DFT results

## Ga5P4Sb in I-4m2
GGA-PBEsol results
electron band mass: 0.13 m0

## RhTi2Zr in P4/mmm
r²SCAN results
lowest zone-center optical phonon frequency (negative if imaginary): 127.3 cm-1

## Ba4SbSe2Br in I4/mmm
HISS results
remark: doubtful
electron band mass: 0.37 m0

## CuIr2Mg6 in P-3m1
PET-OMAD-S (machine-learned potential) results
bulk elastic modulus: 85 GPa

## InIrSrTi in F-43m
N12 results
remark: doubtful
electron band mass: 1.30 m0

## Cu3NbSeTe3 in R3m
r²SCAN results
electron band mass: 0.99 m0

## CsBH4 (cesium borohydride) in F-43m
r²SCAN results
lowest zone-center optical phonon frequency (negative if imaginary): 153.8 cm-1
mean clamped-ion dielectric constant: 2.262
orientationally averaged refractive index in the long-wavelength limit: 1.504
Δn (ne − no): 0.000
experimental value: CsBH4 (Fm-3m): refractive index = 1.498 (at 589 nm)

## Cu2S3Si in Imm2
HSE06 results
computed VBM–CBM gap: 1.22 eV
experimental value: Cu2S3Si (Cc): band gap = 2.56 eV (powder)

## NiZnGe in P4/nmm
r²SCAN results
density of states N(E) averaged over approximately EF ± 0.2 eV: 0.519 states/eV per atom
Drude plasma energy ħω_p averaged over directions: 6.161 eV
ħω_p,ab: 6.195 eV
c-axis unscreened plasma energy: 6.092 eV
orientation-averaged ρλ product: 8.604 10⁻¹⁶ Ω m²
resistivity–mean free path product in the basal plane: 8.177 10⁻¹⁶ Ω m²

## F5GaK2 in P4/mmm
r2SCAN+D3(BJ)-ATM results
electron band mass: 0.59 m0

## Mg3V2O8 in Cmce, +1.5% biaxial strain in the (100) plane, other dimensions held
HSE06 results
computed Eg (direct): 4.917 eV
experimental value: unstrained Mg3V2O8 (Cmce): optical gap = 3.85 eV (fundamental absorption boundary, optical absorption)

## GaNbPt in F-43m, uniaxial strain ∥ [001]: +2%
PET-OMAD-S (machine-learned potential) results
volume: 18.1 Å³ per atom

## BrF2K3 in Immm, uniaxial strain ∥ [100]: +4.5%
SG4 results
remark: without LO-TO splitting
maximum zone-center phonon frequency (no LO-TO splitting): 213 cm-1

## ScInN2 in C2/m
mBEEF results
volume: 12.1 Å³ per atom

## AgHfO5P in C2/c
r²SCAN results
lattice constant a: 7.110 angstrom
lattice parameter b: 8.709 angstrom
unit-cell edge length c: 7.605 angstrom
crystal density: 6.292 g/cm3
nearest-neighbor distance averaged over all atoms: 1.740 angstrom
cell angle beta (conventional cell): 117.0 degrees

## BiCa3Ga6Sb2 in C2/m
HSE06 results
computed VBM–CBM gap: 0.00 eV